Simulation summary

With r2SCAN meta-GGA, we obtain for Al3AgSc4 (space group Pmmm) an a-axis length of 3.403 Å, a b-axis length of 4.784 Å and a c lattice constant of 9.588 Å.
With r2SCAN meta-GGA, we obtain for a Sb-for-Ge substitution (9-fold site) in Ni4Pd3Ge4 (space group Imm2) (1 out of 12) an a-axis length of 3.841 Å, a b-axis length of 10.86 Å, a c lattice constant of 7.204 Å, an avg. dopant–NN distance (9 neighbors) of 2.609 Å and an atomic volume change ΔΩ/Ω0 of 1.738 %.
With r2SCAN meta-GGA, we obtain for a La-for-Sr substitution in SrBaS2O8 (space group P-3m1) (25% La substitution) an a-axis length of 5.395 Å, a c lattice constant of 8.128 Å, an avg. dopant–NN distance (6 neighbors) of 2.500 Å and an atomic volume change ΔΩ/Ω0 of 0.067 %.
Calculations on Hg substituting for Cd (site 1 of 2) in Mg2Cd3Te5 (space group Cm) (1 in 9) with HSE06 hybrid DFT yield an a-axis length of 7.980 Å, a b-axis length of 23.08 Å, a c lattice constant of 4.619 Å, an avg. dopant–NN distance (4 neighbors) of 2.847 Å and an atomic volume change ΔΩ/Ω0 of 0.003 %.
With r2SCAN meta-GGA, we obtain for a P-for-Ge substitution (site 4 of 4) in Sn5Ge7 (space group P-4m2) (1 out of 14) an a-axis length of 4.291 Å, a c lattice constant of 18.14 Å, an avg. dopant–NN distance (4 neighbors) of 2.624 Å and an atomic volume change ΔΩ/Ω0 of 0.088 %.
Calculations on Sb substituting for Ir in Ti3IrO (space group I4/mcm) (1 in 8) with r2SCAN meta-GGA yield an a-axis length of 5.667 Å, a c lattice constant of 8.456 Å, an avg. dopant–NN distance (8 neighbors) of 2.817 Å and an atomic volume change ΔΩ/Ω0 of 1.053 %.
With r2SCAN meta-GGA, we obtain for a Cd-for-Ag substitution in ZnAgMg2Ba (space group I4mm) (1 out of 9) an a-axis length of 4.624 Å, a c lattice constant of 12.38 Å, an avg. dopant–NN distance (5 neighbors) of 2.918 Å and an atomic volume change ΔΩ/Ω0 of 0.633 %.
Calculations on La4As2SbP (space group P4/mmm) with r2SCAN meta-GGA yield an a-axis length of 4.431 Å, a c lattice constant of 6.265 Å, a density of 5.793 g/cm3, a mean nearest-neighbour (NN) spacing of 3.132 Å, an average bond length from Sb to its 6 closest atoms of 3.133 Å and an average bond length from P to its 6 closest atoms of 3.133 Å.
With r2SCAN meta-GGA, we obtain for PbYb (space group P4/mmm) (remark: doubtful) an a-axis length of 3.561 Å and a c lattice constant of 4.468 Å. Experimentally, PbYb (P4/mmm) has a = 3.596, c = 4.443 Å (diffraction).
With r2SCAN meta-GGA, we obtain for AlCoIrTi (space group F-43m) an a-axis length of 5.991 Å.
Calculations on an As-for-Se substitution (next to 1 In) in InYSe3 (space group R3m) (1 out of 21) with r²SCAN+D3(BJ) yield an a-axis length of 4.126 Å, a c lattice constant of 29.17 Å, a mean dopant–nearest-neighbour distance of 2.502 Å and an atomic volume change ΔΩ/Ω0 of 0.117 %.
With r²SCAN+rVV10, we obtain for a P-for-Ge substitution in GeAs2Te4 (space group R-3m) (1 out of 4) an a-axis length of 4.092 Å, an avg. dopant–NN distance (6 neighbors) of 2.936 Å and an atomic volume change ΔΩ/Ω0 of 0.307 %.